Computed values

compound & space group & case & theory & remark & result & experiment \\
\hline
Er2TeS2 & Pnma & - & the study of doping limits (r2SCAN+rVV10, against HSE06's band edges) & - & n-type doping limit below the conduction-band bottom -1.00 eV & - \\
(310) CdHg2Se2S surface & Cmc21 & - & r2SCAN+rVV10 & - & surface energy 0.3 J/m2 & - \\
(001) PtGd2 surface & Pnma & - & r²SCAN & - & surface energy 0.9 J/m2 & - \\
BaPdSi3 & I4mm & - & r²SCAN & - & net moment 0.0 μB/atom & - \\
Bi2O2Se & I4/mmm & Zr_Bi center & a hydrogen-like model (on r2SCAN's band mass) & a hydrogen-like estimate & defect's deepest level by HSE06, from the nearer band edge 0.00 eV; Zr's donor level below the conduction-band bottom, by HSE06 0.00 eV & - \\
(113) Pt9Sc2Sb surface & P4/mmm & - & r2SCAN+rVV10 & - & surface energy 2.0 J/m2 & - \\
CdHg7Mg8Si16As32 & I-4 & - & r2SCANh & - & computed band gap with spin-orbit coupling 1.61 eV; density 5.03 g/cm³; energy above competing phases 8 meV/atom & - \\
(02-21) Ga3O3N surface & R-3m & - & r²SCAN & - & surface energy 1.7 J/m2 & - \\
ZnKAs & P4/nmm & - & r2SCAN+rVV10 & - & net moment 0.0 μB/atom & - \\
(132) Zn2Rh3Ti surface & Cmmm & - & r2SCAN+rVV10 & - & surface energy 2.4 J/m2 & - \\
BaAu11In & C2/m & - & r²SCAN & - & volume 20 Å³/atom & - \\
HgAg2GeSe2S2 & C2 & - & r²SCAN & - & electronic permittivity by r2SCAN 8.66 & - \\
Ba24PoTe15O72 & P3m1 & - & r²SCAN & - & energy of formation -2.2 eV/atom & - \\
CoAs2 & P21/c & - & r2SCAN+rVV10 & - & volume 15 Å³/atom & volume = 15.42 Å³/atom (diffraction) \\
1T-NiTe2 & P-3m1 & - & vdW-DF-cx & - & density 7.87 g/cm³; energy above competing phases -21 meV/atom; states at Fermi level 0.55 per eV per atom & density = 7.72 g/cm³ (directly measured) \\
δ-AuSn & P63/mmc & - & r²SCAN & - & energy of formation -0.1 eV/atom & formation enthalpy = -30.1 kJ/mol, or -0.156 eV/atom (NiAs type, 298 K) \\